{"compound": "Rb2SrO2", "space_group": "P-3m1", "method": "r2SCAN", "remark": "doubtful", "hole mass (harmonic mean over directions) [m_e]": 1.101}
{"compound": "CH4", "space_group": "#15", "system": "at 4 GPa", "method": "HSE06+D3", "longest distance from H to its first shell of neighbours [Å]": 1.085, "change in volume [%]": -28.86}
{"compound": "indium gallium phosphide (In3GaP4)", "space_group": "#115", "method": "HSE06", "calculated band gap [eV]": 1.56, "experiment": "In0.75Ga0.25P (P63mc): band gap = 1.6 eV (nanostructure, 10 K, photoluminescence assigned to band-to-band emission)"}
{"compound": "PbC2Si5", "space_group": "#8", "method": "HISS", "density of states within about 0.2 eV of the Fermi level [states/eV per atom]": 0.211}
{"compound": "Sr2ZnTe2F2", "space_group": "#115", "method": "LDA", "bulk modulus [GPa]": 56}
{"compound": "TiAg2Zn", "space_group": "I4/mmm", "method": "WC", "remark": "doubtful: it includes the strain energy of another functional's geometry", "formation energy [eV per atom]": -0.04}
{"compound": "strontium hafnium sulfide (Sr2Hf3S8)", "space_group": "#12", "method": "PET-MAD-S 1.6 (machine-learned potential)", "remark": "without LO-TO splitting", "highest zone-center phonon [cm⁻¹]": 358}
{"compound": "nickel germanide (Ni2Ge)", "space_group": "#194", "method": "r2SCAN", "remark": "without LO-TO splitting", "highest zone-center phonon [cm⁻¹]": 297}
{"compound": "KLiCdO2", "space_group": "P3m1", "method": "PBEsol", "lowest optical phonon at the zone centre (negative if imaginary) [cm⁻¹]": 99.67}
{"compound": "Sc2GaAl3 intermetallic", "space_group": "#25", "method": "HSE12s", "density of states within about 0.2 eV of the Fermi level [states/eV per atom]": 0.315}
{"compound": "K2TeBr4I2", "space_group": "#12", "method": "PBEsol", "bulk modulus [GPa]": 11}
{"compound": "Fe2Sb2O7", "space_group": "C2/m", "method": "HSEsol", "remark": "not the ground state", "largest spin moment on one atom [μB]": 3.704}